First-principles data

With HSE06, we obtain for tetragonal Ir2 Si2 Sr1(100) surface [P4/nmm, no. 129] (8.3 Å film) a calculated band-gap energy of 0.0 eV.
With r2SCAN, we obtain for tetragonal Mo2 Pt1 Ti3(110) surface [P4/mmm, no. 123] (8.9 Å film) a calculated band-gap energy of 0.0 eV.
Calculations on orthorhombic Al2 As4 In3 Sb1(010) surface [Imm2, no. 44] (8.5 Å film) with HSE06 yield a calculated band-gap energy of 1.3 eV.
With HISS, we obtain for orthorhombic Al1 As2 Hf4 Zr2 [Amm2, no. 38] a calculated band-gap energy of 0.0 eV.
With GW (G0W0 from r2SCAN), we obtain for the (0001) surface of Li3As [P63/mmc] (7.8 Å film) a calculated band-gap energy of 2.6 eV.
With HSE12, we obtain for rhombohedral Cl6 Mn1 Sn1 Tl2(11-20) surface [R-3, no. 148] (3.7 Å film) (remark: not the ground state) a calculated band-gap energy of 2.8 eV.
Calculations on tetragonal Ag1 In2 Sc3(110) surface [P4/mmm, no. 123] (7.1 Å film) with LDA yield a calculated band-gap energy of 0.0 eV.
With HSE06, we obtain for tetragonal Al1 O4 Sr2(001) surface [I4/mmm, no. 139] (12.4 Å film) a calculated band-gap energy of 0.0 eV.
With r2SCAN+D3(BJ), we obtain for tetragonal Au1 Ga1 Mg6(100) surface [I4/mmm, no. 139] (9.8 Å film) a calculated band-gap energy of 0.0 eV.
Calculations on orthorhombic Co2 Fe3 Mn1(100) surface [Cmmm, no. 65] (7.9 Å film) with HSE06 yield a calculated band-gap energy of 0.0 eV.
When bulk ScTc2 (P63/mmc) is measured, the band gap is 0 eV (a metal, no gap). With r2SCAN+SOC, we obtain for C14 Laves phase ScTc2(10-10) surface [P6_3/mmc, no. 194] (4.5 Å film) a calculated band-gap energy of 0.0 eV.
With GW (G0W0 from r2SCAN), we obtain for rhombohedral Ag1 Bi1 Hg3 O6 [R-3c, no. 167] a calculated band-gap energy of 1.4 eV.
With HSE06+D3(BJ), we obtain for monoclinic C3 Nb1 Se6 Ta5 [Cm, no. 8] a calculated band-gap energy of 0.0 eV.
Calculations on the (100) surface of SnGe2 [Imma] (8.4 Å film, hydrogen-capped) with r2SCAN yield a calculated band-gap energy of 1.0 eV.
With HSE06, we obtain for a (110) surface slab of Ag1 Pd2 Sb1 (about 9 Å thick (on the ordered crystal's own axes)) a calculated band-gap energy of 0.0 eV.
Calculations on orthorhombic Cu1 Ho1 S2(100) surface [Pnma, no. 62] (6.7 Å film) with HSE06 (remark: not the ground state) yield a calculated band-gap energy of 2.8 eV.
In the lab, bulk Al1 Os1 (Pm-3m) shows a band gap of 0 eV (a metal, no gap). With HSE06, we obtain for cubic Al1 Os1(110) surface [Pm-3m, no. 221] (8.5 Å film) a calculated band-gap energy of 0.0 eV.
With r2SCAN, we obtain for the (110) surface of Fe2CoPd3 [P4/mmm] (5.6 Å film) a calculated band-gap energy of 0.0 eV.
With HSE06, we obtain for tetragonal Ag1 Pt4 Zn5 [P4/mmm, no. 123] a calculated band-gap energy of 0.0 eV.
With OFR2, we obtain for monoclinic ordered PtS1.5Se0.5 [C2/m, no. 12] a calculated band-gap energy of 1.0 eV.
With r2SCAN+rVV10, we obtain for a 2D slab of monoclinic Mo1 Se4 Sn1 [Cm, no. 8] (2 layers) a calculated band-gap energy of 0.0 eV.
Calculations on a 2D slab of monoclinic S1 Sb2 Te2 [Pm, no. 6] (2 layers) with HSE06+D3 yield a calculated band-gap energy of 0.8 eV.
With HSEsol, we obtain for the (110) surface plane of cubic RaF2 (radium fluoride) [Fm-3m, no. 225] (9.0 Å film) a calculated band-gap energy of 6.9 eV.
With HSE06, we obtain for tetragonal Cu3 Ni1 Sc4(110) surface [P4/mmm, no. 123] (9.0 Å film) a calculated band-gap energy of 0.0 eV.